Calculated properties

According to PBEsol, Sr2ZnO3 in Imm2 has an energy of formation of -2.3 eV/atom.
According to PBEsol, diamond (C) has a mean lattice thermal conductivity at 300 K of 2386 W/(m K) and a mean lattice thermal conductivity at 300 K with a single isotope of each element of 3301 W/(m K). When it is measured, the thermal conductivity is 2400 W/(m K) (single crystal, 295 K).
According to HSE06, monoclinic AuSn in P2$_1$/m, monoclinic has a density of states within about 0.2 eV of the Fermi level of 0.353 states/eV per atom and a mean Fermi velocity of 11.15 10⁵ m/s.
At the HISS level, Sr2CaCu in P4mm (remark: doubtful) shows a density of states within about 0.2 eV of the Fermi level of 0.869 states/eV per atom and a mean Fermi velocity of 3.035 10⁵ m/s.
According to HISS+SOC, monoclinic MgAs$_2$O$_6$ in C2/m, monoclinic has a calculated smallest direct gap of 6.246 eV.
According to r²SCAN, trigonal AlGeP in P3m1, trigonal has an energy of formation of -0.4 eV/atom.
At the MACE-MPA-0 (machine-learned potential) level, EuY2O4I in P4/mmm (on the lattice of EuSb2O4I) (remark: without LO-TO splitting) shows a top optical phonon of 517 cm-1.
According to r²SCAN, triclinic HgI$_2$Cl in P1, triclinic has a mean electron mass of 0.87 m_e.
According to RPA@r²SCAN, tetragonal AlN in P4$_2$/mnm, tetragonal has an energy relative to the wurtzite structure of 36.36 meV/atom.
At the PBEsol level, RbAgI2O6 in Pm shows a lowest optical phonon at the zone centre (negative if imaginary) of -48.85 cm⁻¹, a mean electronic relative permittivity of 4.314 and a long-wavelength refractive index (mean over directions) of 2.077.
According to r²SCAN, AlGa3P2N2 in I4/mmm (remark: doubtful: the cell and its end members may not have kept one structure) has an energy of mixing from Ga2PN and Al2PN in the P4/mmm structure of -1.854 meV/atom.
At the PBEsol level, cubic Rb$_4$ClBr$_3$ in Pm$\bar{3}$m, cubic (uniaxial strain ∥ [110]: -1.2%) shows a volume of 39 Å³/atom.
According to TASK, CsRbHgTe in F-43m has a median energy of the optical transitions of 6.689 eV.
According to HSE06, rhombohedral Au$_2$CuZn$_4$ in R$\bar{3}$m, rhombohedral (remark: doubtful: it includes the strain energy of another functional's geometry) has an energy of formation of -0.2 eV/atom.
At the LAK level, monoclinic LaYTl$_2$S$_4$ in P2/m, monoclinic (remark: doubtful: it includes the strain energy of another functional's geometry) shows an energy of formation of -1.8 eV/atom.
At the MACE-MPA-0 (machine-learned potential) level, rhombohedral Ga$_3$AlAs$_2$Sb$_2$ in R3m, rhombohedral (uniaxial strain ∥ [1$\bar{1}$00]: -2%) shows a volume of 27 Å³/atom.
At the HSEsol level, Ca2MoO5 in C2 (remark: doubtful) shows a hole mass (harmonic mean over directions) of 2.230 m_e.
According to HSE06, tetragonal HfTiWPd in P4mm, tetragonal (in the unit cell of HfTiNbPd) has a density of states within about 0.2 eV of the Fermi level of 0.551 states/eV per atom and a mean Fermi velocity of 4.900 10⁵ m/s.
According to HSE03, tetragonal TaCo$_2$B$_2$ in I4/mmm, tetragonal (ε$_{biax}$ = -2.25% in the (110) plane, all other strains zero) (remark: without LO-TO splitting) has a top optical phonon of 736 cm-1.
According to r²SCAN+rVV10, monoclinic NiPSe$_3$ in C2/m, monoclinic (ε$_{biax}$ = +3.6% in the (001) plane, all other strains zero) (remark: not the ground state) has a mean distance to the nearest neighbour of 2.298 Å, a shortest distance from Se to its first shell of neighbours of 2.233 Å and a longest distance from Se to its first shell of neighbours of 2.235 Å.
According to PBEsol, InGaTe in P3m1 (-1% uniaxial strain along [0001]) has a lowest optical phonon at the zone centre (negative if imaginary) of 74.64 cm⁻¹.
At the PBEsol level, rhombohedral CaYIrRh$_3$ in R3m, rhombohedral (sheared by +3.6% between the [0001] and [1$\bar{1}$00] axes) shows a density of states within about 0.2 eV of the Fermi level of 0.826 states/eV per atom, an energy relative to the unstrained cell of 4.135 meV/atom and a shear stress of 2.091 GPa.
At the HSE06 level, tetragonal TiMo$_2$N in P4/nmm, tetragonal shows a density of states within about 0.2 eV of the Fermi level of 0.380 states/eV per atom.
At the PBEsol level, tetragonal Mg$_4$ZnO$_5$ in I4/mmm, tetragonal shows a bulk modulus of 166 GPa.
At the r²SCAN level, ZnY3C in Pm-3m shows a Drude plasma energy (mean over directions) of 2.321 eV and a resistivity times mean free path, ρλ (mean over directions) of 14.85 10⁻¹⁶ Ω m².
According to MACE-MPA-0 (machine-learned potential), tetragonal Ba$_2$CaSiO$_5$ in P$\bar{4}$2m, tetragonal has a volume of 17 Å³/atom.
According to LDA, tetragonal Mg$_2$ZnCdO$_4$ in I$\bar{4}$, tetragonal has a volume of 13 Å³/atom.
According to r²SCAN, monoclinic MgV$_2$O$_6$ in C2/m, monoclinic has a lattice constant a of 9.754 Å, a lattice constant b of 3.446 Å, a lattice constant c of 7.015 Å, a density of 3.161 g/cm³, a mean distance to the nearest neighbour of 1.732 Å and a β of the conventional cell of 98.09 °. In the lab, it shows a = 9.296, b = 3.5, c = 6.741 Å (monoclinic brannerite-type, powder XRD, on the paper's own axes).
According to HISS, orthorhombic CsTlCaBrI$_3$ in Imm2, orthorhombic (remark: without LO-TO splitting) has a top optical phonon of 228 cm-1.
At the MACE-MPA-0 (machine-learned potential) level, orthorhombic Mo$_3$Al$_2$GaSb$_3$ in Fmm2, orthorhombic shows a transverse speed of sound in a polycrystal of 3.304 km/s and an elastic Debye temperature of 422.9 K.
According to PBEsol, tetragonal BaScSb in P4/nmm, tetragonal has a volume of 32 Å³/atom.
At the HSE06 level, orthorhombic Sc$_4$Ag$_4$Al$_3$Ga in Imm2, orthorhombic shows a calculated band gap of 0.0 eV.